{"formula": "La2W3O12 (lanthanum(III) tungstate)", "sg": "#15", "xc": "r2SCAN", "E_form [eV/atom]": -2.88, "experiment": "formation enthalpy = -4540 kJ/mol"}
{"formula": "Ag2Cu3 (101) surface", "sg": "#139", "case": "8.2 Å film", "xc": "vdW-DF-cx", "calculated VBM–CBM gap [eV]": 0.00}
{"formula": "Ca2Bi2O4IBr", "sg": "Pm", "xc": "HSE06", "remark": "doubtful: it includes the strain energy of another functional's geometry", "mixing energy relative to CaBiO2I and CaBiO2Br in the Cmcm structure [meV atom⁻¹]": 2.771}
{"formula": "IrNiO4 (110) surface", "sg": "#109", "case": "4.4 Å film", "xc": "PBEsol+DMFT", "calculated VBM–CBM gap [eV]": 0.00}
{"formula": "NiAgCu4Al2 (11-20) surface", "sg": "#160", "case": "8.3 Å film", "xc": "HSE06", "remark": "doubtful", "electronic density of states near the Fermi level (within about 0.2 eV) [states/eV per atom]": 0.296}
{"formula": "Sc2PdAu", "sg": "P4/mmm", "case": "neutral Pd vacancy, 32-atom cell, from the pure elements", "xc": "PBEsol", "E_form [eV]": 2.25}
{"formula": "La4FeNiO8", "sg": "#12", "xc": "N12", "calculated VBM–CBM gap [eV]": 0.00}
{"formula": "Mo4Cr (110) surface", "sg": "#87", "case": "9.7 Å film", "xc": "HSE06", "calculated VBM–CBM gap [eV]": 0.00}
{"formula": "Ga3Al2As3Sb2", "sg": "Cm", "xc": "HISS+SOC", "calculated direct gap Eg,dir [eV]": 1.651}
{"formula": "Pb3S2Se (010) surface", "sg": "#11", "case": "8.4 Å film", "xc": "HSE06", "ionisation energy [eV]": 4.99}
{"formula": "ZrTi2Te6", "sg": "#162", "case": "Ta dopant on a Ti site (Ta_Ti), 1 in 6", "xc": "r²SCAN+rVV10", "substitution energy E_sub [eV]": 1.37}
{"formula": "TiSe2O6", "sg": "#14", "xc": "r2SCAN", "ρ [g/cm^3]": 3.949, "average nearest-neighbor distance ⟨dNN⟩ [angstrom]": 1.730, "cell length a [angstrom]": 4.771, "b-axis length [angstrom]": 8.340, "c [angstrom]": 6.819, "β (conventional cell) [degrees]": 110.7, "experiment": "a = 4.741, b = 8.255, c = 6.755 Å (crystal structure determination, on the paper's own axes)"}
{"formula": "Zr2Nb9", "sg": "#12", "xc": "WC", "electronic density of states near the Fermi level (within about 0.4 eV) [states/eV per atom]": 1.359}
{"formula": "ScZr2Co (110) surface", "sg": "#62", "case": "7.6 Å film", "xc": "r²SCAN+rVV10", "electronic density of states near the Fermi level (within about 0.2 eV) [states/eV per atom]": 1.217}
{"formula": "alpha-Si3N4", "sg": "P31c", "case": "Nb substituting for Si (site 2 of 2), 1 in 24", "xc": "r²SCAN+rVV10", "remark": "doubtful: the cell isn't fully relaxed", "net spin magnetic moment per cell [μ_B]": 1, "max. atomic spin moment ms [μ_B]": 0.467}
{"formula": "Ag2HgGeS3Se (010) surface", "sg": "#8", "case": "11.9 Å film", "xc": "r2SCAN", "ionisation energy [eV]": 6.20}